| formula | space group | measured | method | ΔH_f [eV per atom] |
|---|---|---|---|---|
| PaPd2Sn | Fm-3m | - | r2SCAN meta-GGA | -0.62 |
| WSi | P4/nmm | - | r2SCAN meta-GGA | -0.23 |
| PbBiSe2Br | Pnma | - | HSE06 hybrid DFT | -0.60 |
| Ag2CdGeO4 | I-4 | - | r2SCAN meta-GGA | -1.02 |
| SrPd2Pb2 | P4/nmm | - | r2SCAN meta-GGA | -0.55 |
| V2Ti3Ge3 | P6_3/mcm, hexagonal | - | r2SCAN meta-GGA | -0.68 |
| Pt4NaSi3 | P4/mmm, tetragonal | - | r2SCAN meta-GGA | -0.72 |
| spinel Cr2CoO4 | Fd-3m, cubic | formation enthalpy = -1430 kJ/mol, or -2.12 eV/atom (298 K, thermochemical tables) | r2SCAN+U | -2.13 |
| Bi2GeTe4 | R-3m, rhombohedral | formation enthalpy = -149.8 kJ/mol, or -0.2218 eV/atom (powder, 298 K, EMF of concentration cells) | r2SCAN+rVV10 | -0.19 |
| WTi4C4 | I4/m, tetragonal | - | r2SCAN meta-GGA | -0.80 |
| Ca2Ti3O8 | C2/m | - | r2SCAN meta-GGA | -3.42 |
| Ag2F5 | P-1, triclinic | - | r2SCAN meta-GGA | -1.26 |
| Cu4S3Br | Pmn2_1, orthorhombic | - | r2SCAN meta-GGA | -0.31 |
| Sn3Se4 | Cmmm | - | r2SCAN+rVV10 | -0.40 |
| Heusler SnPd2Sc | Fm-3m, cubic | - | r2SCAN meta-GGA | -0.89 |
| Ga3Fe2Mn4 | I4/mmm, tetragonal | - | r2SCAN meta-GGA | -0.10 |
| ZrMg4N4 | P-1, triclinic | - | r2SCAN meta-GGA | -1.11 |
| Pd3Te8 | R-3m, rhombohedral | - | r2SCAN meta-GGA | -0.23 |
| C15 Ir2Y | - | formation enthalpy = -178 kJ/mol (give or take 0.029, by direct-synthesis calorimetry) | DFT (PBEsol) | -0.79 |
| orthorhombic CrBiO3 | - | - | r2SCAN+U | -1.85 |
| Ruddlesden-Popper Mo2Sr3O7 | I4/mmm, tetragonal | - | r2SCAN meta-GGA | -2.70 |
| TaMgLaCaO6 | Pc, monoclinic | - | r2SCAN meta-GGA | -3.40 |
| CsN2 | Immm, orthorhombic | - | r2SCAN meta-GGA | -0.23 |
| Bi2VO5 | C2/c | - | r2SCAN+U | -1.80 |
| dolomite-type SrSn(BO3)2 | R-3 | - | r2SCAN meta-GGA | -2.62 |
| C15b Ni5Hf | - | - | r2SCAN meta-GGA | -0.32 |
| Bi2AlIn | I-42d, tetragonal | - | r2SCAN meta-GGA | -0.04 |
| Mo3Li2S4 | P1, triclinic | - | r2SCAN+rVV10 | -1.08 |
| Ga2FeMn | Pmmm, orthorhombic | - | r2SCAN meta-GGA | -0.17 |
| Sn4Ni3 | C2/m, monoclinic | formation enthalpy = -168 kJ/mol | DFT (PBEsol) | -0.28 |
| Be3Co | I4/mmm, tetragonal | - | r2SCAN meta-GGA | -0.22 |
| P2O3F4 | Cmcm, orthorhombic | - | HSE06+D3 | -2.42 |